[MACE-MPA-0 (machine-learned potential)] ZrPtSiGe (space group Pmm2, no. 25): bulk elastic modulus = 125 GPa
[PBEsol] Fe2P-type palladium silicide (101̄0) surface, 11.2 Å thick layer: work function Φ = 4.84 eV; vs experiment: Pd2Si (P-62m): work function = 5.1 eV (approximate mid-value of reported values)
[MACE-MPA-0 (machine-learned potential)] ZrTiCoSi2 (space group I-4m2), Nb substituting for Zr, 1 in 5: energy of substitution = 1.36 eV
[PBE] Sc2Sb2Se3STe2, sheet: mean nearest-neighbour (NN) spacing = 2.751 Å, thickness t measured between outermost atomic centres = 6.819 Å, cell length a = 4.060 Å, length of lattice vector b = 7.031 Å, average bond length from Se to its 3 closest atoms = 2.745 Å, average bond length from S to its 3 closest atoms = 2.529 Å
[PBEsol] PbSi₂Ge₃ (space group P3m1, no. 156): density of states N(E) averaged over approximately E_F ± 0.4 eV = 0.168 states/eV per atom
[PBE] ordered Sr₀.₇₅Ca₀.₂₅Pb₃ (space group Im3̄m, no. 229) (remark: doubtful: the cell and its end members may not have kept one structure): mixing enthalpy with respect to Pm3̄m SrPb₃ and Pm3̄m CaPb₃ = 0.31 meV/atom
[PBEsol] Zr3CN2 (space group P-3m1), neutral N-on-C antisite, 36-atom cell: density of states N(E) averaged over approximately E_F ± 0.4 eV = 0.276 states/eV per atom
[PBE] MgCdZn2O4 (space group Amm2), (010) surface, 4.0 Å film: mean nearest-neighbour (NN) spacing = 1.966 Å, film thickness (nucleus to nucleus) = 2.844 Å, minimum distance between any two atoms = 1.936 Å
[PW91] galena (lead(II) sulfide) (space group Fm3̄m, no. 225), (110) facet, 6.4 Å thick layer (remark: doubtful: it includes the strain energy of another functional's geometry): surface energy σ = 0.58 J m-2
[PET-OMAD-S (machine-learned potential)] Ga₄C₃ (112̄0) surface (space group R3̄m, no. 166), 5.1 Å thick layer: surface energy σ = 1.50 J m-2
[HSE06] MnP, (100) film, about 8 Å thick, with Te for the outermost P: maximum local spin moment = 3.721 μ_B
[PBE] Hf3TiN2 (space group Cc), Bi substituting for Ti, 1 in 6: cell length a = 6.407 Å, length of lattice vector b = 11.00 Å, unit cell dimension c = 6.050 Å, ⟨d⟩ from the doped site to its 3 NNs = 2.605 Å, ΔV/V (per-atom volumes) = 1.960 %
[HSE06@PBE] α-sodium molybdate: calculated band gap E_g = 6.30 eV; vs experiment: optical gap = 4.57 eV (absorption edge from [F(R)hv]^2 plot, UV-Vis diffuse reflectance)
[PBEsol] Fe₃PtNi₈ (space group Pmmm, no. 47), cobalt replacing nickel (Co_Ni) (site 1 of 5), 3.12% Co doping: density of states N(E) averaged over approximately E_F ± 0.4 eV = 0.865 states/eV per atom, spin polarization near the Fermi level = -53.47 %, total magnetic moment per cell = 57.47 μ_B, maximum local spin moment = 2.892 μ_B
[r²SCAN] Zr₂W₂C₃ (space group R3m, no. 160), phosphorus replacing carbon (P_C) (site 2 of 3), on 1 of 12 sublattice sites: energy of substitution = 0.99 eV
[LDA] indium arsenide (InAs), film, in (110) orientation,, approximately 11 Å thick: IP = 5.05 eV
[PBEsol] Ta₂NbN₃, film, in (101̄0) orientation,, thickness ≈ 9 Å, indices referred to the ordered cell: density of states N(E) averaged over approximately E_F ± 0.2 eV = 0.498 states/eV per atom
[PBE] InGaN2 (space group I-42d), (110) surface, 3.4 Å film: IP = 5.53 eV
[PBE+D3(BJ)] TiSn₂Se₆ (space group C2/m, no. 12): enthalpy of formation = -0.56 eV/atom
[LDA] TiVO₄ (space group I4̄m2, no. 119): magnetic moment per atom = 0.16 μB per atom
[r²SCAN] NbWMo (space group P3m1), (11-20) surface, 6.7 Å film: density of states N(E) averaged over approximately E_F ± 0.2 eV = 0.885 states/eV per atom
[HSE03] titanium dioxide (TiO₂) (space group Pnma, no. 62), (010) facet, 3.8 Å thick layer: calculated band gap E_g = 4.84 eV; vs experiment: bulk TiO2 (anatase, I41/amd): band gap = 3.2 eV
[PBEsol] PtNiSi2, (010) film, about 12 Å thick (on the ordered crystal's own axes), with Co for the outermost Pt: density of states N(E) averaged over approximately E_F ± 0.2 eV = 0.438 states/eV per atom
[PBE] PbSi₂N₄ (space group I4̄2d, no. 122), indium replacing lead (In_Pb), on 1 of 4 sublattice sites: cell length a = 6.895 Å, unit cell dimension c = 7.053 Å, ⟨d⟩ from the doped site to its 4 NNs = 2.122 Å, ΔV/V (per-atom volumes) = -0.591 %